Computed values

ZnAl6SnN8 [Pm] by r2SCAN+D3(BJ) => hole conductivity effective mass (directional harmonic mean) 0.784 mₑ
rhombohedral PtFe [R-3m], AFM, alternating (0001) planes by PBEsol => average volume per atom 13.4 Å³/atom [experiment: PtFe (P4/mmm): volume 13.80 Å³/atom (diffraction)]
tetragonal Ni6SbTe2 [I4mm], +2% isotropic strain within the (110) plane by LDA => DOS near EF (about ±0.2 eV) 0.683 states/eV per atom, E_strained − E_unstrained 6.032 meV per atom, average in-plane stress (tensile positive) 3.467 GPa
wurtzite ZnS, under uniaxial strain of +2.4% in the [11-20] direction, other dimensions fixed by LDA => E_strained − E_unstrained 4.507 meV per atom, uniaxial stress (+ tensile, − compressive) 3.165 GPa
trigonal BeCdSSe [P3m1] by PBEsol (remark: without LO-TO splitting) => top zone-centre optical mode 515 cm-1
GeSSe [Cc] by PET-OMat-S+D3(BJ) (machine-learned potential) (remark: doubtful: it relaxed to a cell whose proportions differ from the given one's by over 8%) => average volume per atom 24.5 Å³/atom
orthorhombic AlGaNP [Pmc21], -0.75% isotropic strain within the (001) plane by PBEsol => unit-cell parameter a 3.480 Å, b 5.993 Å, cell length c 5.707 Å, density ρ 3.954 g cm⁻³, average nearest-neighbor distance 2.035 Å, shortest Al nearest-neighbour distance 1.897 Å
hexagonal Y4As2Te3 [P-6m2] by TPSS (remark: doubtful: it includes the strain energy of another functional's geometry) => E_form -1.04 eV atom⁻¹
monoclinic RePtS4 [P2/m] by rVV10 => DOS near EF (about ±0.2 eV) 0.550 states/eV per atom
cubic Mg3As2 [Pn-3m], using the Mg3P2 cell parameters by GLLB-SC => theoretical direct band gap 2.107 eV [experiment: unstrained Mg3As2 (cubic, Ia-3): band gap 2.6 eV]
cubic Cs3Sb [Fm-3m], at 2 GPa by PW91 => theoretical direct band gap 1.845 eV [experiment: Cs3Sb (alloy, Fd-3m) at ambient pressure: band gap 1.6 eV (300 K)]
Bi2AsSb3Se4Te5, nanosheet, uniaxial strain of +2.4% parallel to the shortest primitive vector by HSE06@PBE (remark: doubtful) => valence band maximum below the vacuum level 5.20 eV
tetragonal AlZnSc2 [P4/mmm] by PBE => theoretical band gap 0.00 eV
MgZnIn4O8 [F-43m] by PBEsol (remark: doubtful: it includes the strain energy of another functional's geometry) => E_form -1.75 eV atom⁻¹
orthorhombic AlInMgO4 [Imma] by PBEsol => average volume per atom 11.2 Å³/atom
ZrTi2Nb2N5 [R3m] by PET-MAD-S 1.6 (machine-learned potential) => C44 172.7 GPa, VRH Poisson's ratio 0.313, longitudinal wave velocity of the polycrystalline aggregate 7.349 km/s, aggregate shear-wave velocity VS 3.834 km/s, elastic Debye temperature θD 582.1 K
trigonal Cd5Mg3S7Se [P3m1] by MACE-MPA-0 (machine-learned potential) (remark: without LO-TO splitting) => top zone-centre optical mode 349 cm-1
trigonal SnZnAs2 [P3m1] by PET-OMat-S (machine-learned potential) => average volume per atom 26.4 Å³/atom [experiment: SnZnAs2 (I-42d): volume 25.04 Å³/atom (diffraction)]
trigonal Sb2PI [P3m1], at 1.5 GPa by r2SCAN+D3(BJ) => volume strain εV -3.741 %
demicheleite-(Br) (BiSBr) [Pnma] by revPBE+D3(BJ) => theoretical direct band gap 2.020 eV [experiment: BiSBr (Pnma): smallest direct gap 2.03 eV (film, photothermal deflection spectroscopy)]
orthorhombic Si2GeO6 [C222], -2.4% (001) biaxial strain, out-of-plane dimension fixed by PBE => average in-plane stress (tensile positive) -6.090 GPa
rhombohedral SnMg2GeO6 [R3] by SevenNet-0 (machine-learned potential) => K0 149 GPa
tetragonal NbAs [I41md], +1.5% isotropic strain within the (100) plane by PET-OMat-S (machine-learned potential) => E_strained − E_unstrained 4.985 meV per atom, average in-plane stress (tensile positive) 2.988 GPa
hexagonal B2NP [P-6m2] by rev-vdW-DF2 => hole conductivity effective mass (directional harmonic mean) 0.123 mₑ, Hill-averaged shear modulus GH 45.40 GPa, Young's modulus E in the Hill approximation 117.1 GPa, C11 439.3 GPa, C12 228.1 GPa